First-principles data

| Formula | Symmetry | Case | Method | Remark | Volume per atom [Å^3/atom] | experiment |
|---|---|---|---|---|---|---|
| hexagonal InFeO3 | P63/mmc, no. 194 | at a pressure of 12 GPa | DFT (PBEsol) | not the ground state; doubtful | 10.5 | InFeO3 (P63/mmc) at ambient pressure: volume 11.67 Å³/atom (296 K, diffraction) |
| nickel antimonide (Ni3Sb) | Pm-3m, no. 221 | - | DFT (PBEsol) | - | 12.5 | Ni3Sb (Pmmn): volume 13.02 Å³/atom (diffraction) |
| ordered Ga0.125Al0.875N | Cmmm, no. 65 | - | DFT (r2SCAN) | - | 8.4 | - |
| K3Br2Cl | Cmcm, no. 63 | - | DFT (r2SCAN) | - | 34.5 | - |
| Zr3S5Te | P31m, no. 157 | - | DFT-LDA | - | 22.9 | - |
| BiSI | P3m1, no. 156 | - | r2SCAN+D3(BJ) | - | 32.8 | BiSI (Pnma): volume 29.62 Å³/atom (diffraction) |
| Y-Zr-Bi compound YZrBi | I4/mmm, no. 139 | - | r2SCAN+SOC | - | 26.5 | - |
| orthorhombic CuGeO3 | Pmma, no. 51 | - | MACE-MPA-0+D3(BJ) (machine-learned potential) | not the ground state | 12.0 | volume 11.95 Å³/atom (diffraction) |
| calcium cobalt ruthenium germanide (CaCoRuGe2) | I-4m2, no. 119 | - | DFT (PBEsol) | - | 16.8 | - |
| Sc6Bi2SbS3 | C2/m, no. 12 | +0.8% [010] uniaxial strain | DFT (PBEsol) | - | 20.9 | - |
| AgCuGa2Te3S | Cm, no. 8 | - | DFT (PBEsol) | - | 25.8 | - |
| InGa6P5As2 | R3m, no. 160 | -2.25% [11-20] uniaxial strain | PET-OMat-S (machine-learned potential) | - | 22.2 | - |
| MgSc2Cu | P4/mmm | - | MACE-MPA-0 (machine-learned potential) | - | 20.4 | - |
| ordered Si0.5Ge0.5 | Pnnm, no. 58 | - | DFT (PBEsol) | - | 21.2 | - |
| Co-Pd compound CoPd5 | P-62m, no. 189 | +2.25% equibiaxial strain in (10-10) | DFT (r2SCAN) | doubtful: the cell isn't fully relaxed | 14.9 | - |
| Ti2CuGe | P4/mmm | +0.5% biaxial strain in the (001) plane | DFT (r2SCAN) | - | 14.7 | - |